Simulation summary

monoclinic aluminum boride (Al<sub>5</sub>B<sub>3</sub>) (space group P2<sub>1</sub>/m), spin polarisation off | r²SCAN | volumetric mass density: 2.67 g/cm³ | cohesive energy: 4.59 eV/atom | total density of states (TDOS) at E<sub>F</sub>: 0.014 per eV per atom
hexagonal yttrium scandate (space group P6<sub>3</sub>cm) | r²SCAN | volumetric mass density: 4.52 g/cm³ | energy above the convex hull of competing phases: 24 meV/atom | cohesive energy: 7.18 eV/atom [measured: YScO3 (perovskite, Pnma): density = 4.931 g/cm³ (from unit-cell volume)]
tetragonal silicon disulfide (space group I-42d), spin polarisation off | r²SCAN | volumetric mass density: 2.28 g/cm³ | cohesive energy: 4.26 eV/atom [measured: SiS2 (Ibam): density = 2020 kg/m³ (298 K), cohesive energy = 4.21 eV per atom (heats of formation)]
SrV2O4Se2 (space group P-1) | r²SCAN | volumetric mass density: 4.22 g/cm³ | energy above the convex hull of competing phases: 80 meV/atom | cohesive energy: 5.29 eV/atom | total density of states (TDOS) at E<sub>F</sub>: 0.11 per eV per atom
rhombohedral bismuth sulfide (space group R-3m) | r2SCAN+rVV10 | volumetric mass density: 6.52 g/cm³ | cohesive energy: 3.29 eV/atom [measured: Bi2S3 (Pnma): cohesive energy = 2.89 eV per atom (heats of formation); Bi2S3 (orthorhombic, Pnma): density = 6.78 g/cm³ (298 K)]
orthorhombic intermetallic Co<sub>4</sub>Rh<sub>5</sub>Pt (space group C222<sub>1</sub>) | r²SCAN | volumetric mass density: 12.08 g/cm³ | energy above the convex hull of competing phases: 17 meV/atom | cohesive energy: 5.21 eV/atom | total density of states (TDOS) at E<sub>F</sub>: 0.68 per eV per atom
triclinic intermetallic ScTiPt<sub>2</sub> (space group P-1) | r²SCAN | volumetric mass density: 11.74 g/cm³ | energy above the convex hull of competing phases: 4 meV/atom | cohesive energy: 6.18 eV/atom | total density of states (TDOS) at E<sub>F</sub>: 0.49 per eV per atom
orthorhombic Zn<sub>2</sub>(CO<sub>3</sub>)S (space group Pmma) | r2SCAN+rVV10 | volumetric mass density: 3.52 g/cm³ | energy above the convex hull of competing phases: 171 meV/atom | cohesive energy: 4.51 eV/atom
tetragonal iron scandium ruthenium telluride (FeSc<sub>2</sub>RuTe<sub>6</sub>) (space group P4/mmm) | r2SCAN+rVV10 | volumetric mass density: 6.90 g/cm³ | energy above the convex hull of competing phases: 357 meV/atom | cohesive energy: 4.02 eV/atom | total density of states (TDOS) at E<sub>F</sub>: 0.52 per eV per atom
CrVTe4 (space group P2/m) | r2SCAN+rVV10 | volumetric mass density: 6.65 g/cm³ | energy above the convex hull of competing phases: 21 meV/atom | cohesive energy: 3.56 eV/atom | total density of states (TDOS) at E<sub>F</sub>: 0.24 per eV per atom
BiIrO3 (space group P21/m) | r2SCAN+rVV10 | volumetric mass density: 11.26 g/cm³ | energy above the convex hull of competing phases: 188 meV/atom | cohesive energy: 4.68 eV/atom | total density of states (TDOS) at E<sub>F</sub>: 0.34 per eV per atom
monoclinic thallium mercury telluride (Tl<sub>2</sub>Hg<sub>3</sub>Te<sub>4</sub>) (space group C2/c) | r2SCAN+rVV10 | volumetric mass density: 8.72 g/cm³ | energy above the convex hull of competing phases: -18 meV/atom | cohesive energy: 2.12 eV/atom
monoclinic scandium gallium oxide (ScGaO) (space group P2<sub>1</sub>/c) | r²SCAN | volumetric mass density: 5.08 g/cm³ | energy above the convex hull of competing phases: 98 meV/atom | cohesive energy: 5.51 eV/atom | total density of states (TDOS) at E<sub>F</sub>: 0.15 per eV per atom
triclinic gallium niobium molybdenum oxide (GaNbMoO<sub>7</sub>) (space group P-1) | r2SCAN+rVV10 | volumetric mass density: 5.54 g/cm³ | energy above the convex hull of competing phases: 32 meV/atom | cohesive energy: 5.96 eV/atom
hexagonal strontium oxide (space group P6<sub>3</sub>/mmc), spin polarisation off | r²SCAN | volumetric mass density: 4.24 g/cm³ | cohesive energy: 5.21 eV/atom [measured: SrO (Fm-3m): cohesive energy = 5.18 eV per atom (with the zero-point motion left in, extrapolated to 0 K, from enthalpies of formation and atomisation); SrO (cubic, Fm-3m): density = 4.99 g/cm³ (single crystal, 300 K)]
monoclinic Ba<sub>5</sub>GeN<sub>2</sub> (space group Pm), spin polarisation off | r²SCAN | volumetric mass density: 4.65 g/cm³ | cohesive energy: 3.56 eV/atom | total density of states (TDOS) at E<sub>F</sub>: 0.469 per eV per atom